SevenNet-0 (machine-learned potential) predicts that ordered Si2.5Sn1.5C in Cm has a volume per atom of 20.2 Å³/atom.
PET-OMat-S (machine-learned potential) gives Fe3GeO4 in I-42m (remark: not the ground state) a volume per atom of 14.1 Å³/atom.
DFT (r2SCAN) gives HfTaW2O8 in C2/m a volume per atom of 11.7 Å³/atom.
MACE-MPA-0 (machine-learned potential) gives Ni8CuAu3 in P-6m2 (under 3 GPa) a volume per atom of 12.8 Å³/atom.
SOGGA predicts that K2PdH6 in Fm-3m has a volume per atom of 14.5 Å³/atom.
DFT (r2SCAN) gives Ca2C in Fm-3m a volume per atom of 20.6 Å³/atom.
DFT-PBEsol gives YScSb in I4/mmm a volume per atom of 24.8 Å³/atom.
DFT-PBEsol gives VPt7 in Fm-3m (under 8 GPa) a volume per atom of 14.4 Å³/atom.
hybrid DFT (HSE06) predicts that V3Pb in Cmcm has a volume per atom of 15.8 Å³/atom. In the lab, V3Pb (Pm-3n) shows a volume of 15.04 Å³/atom (diffraction).
DFT (r2SCAN) predicts that InAg2Sb in P21/m has a volume per atom of 22.1 Å³/atom.
DFT-PBEsol gives FeCo9Pt2 in P3m1 a volume per atom of 11.5 Å³/atom.
hybrid DFT (HSE06) gives Ni5AgCu4Bi2 in Cm a volume per atom of 13.8 Å³/atom.
vdW-DF2 gives Mg3BN3 in P4/mmm a volume per atom of 11.5 Å³/atom. Measurements on Mg3BN3 (P63/mmc) find a volume of 12.46 Å³/atom (diffraction).
MACE-MPA-0 (machine-learned potential) gives ordered Ga0.8Al0.2As0.6Sb0.4 in Imm2 (under 0.5 GPa) a volume per atom of 25.7 Å³/atom.
DFT (r2SCAN) gives SnAu2InBi in P3m1 a volume per atom of 28.2 Å³/atom.
hybrid DFT (HSE06) gives CoPt2AgAl4 in Pmmm (remark: doubtful: it relaxed to a cell whose proportions differ from the given one's by over 8%) a volume per atom of 14.3 Å³/atom.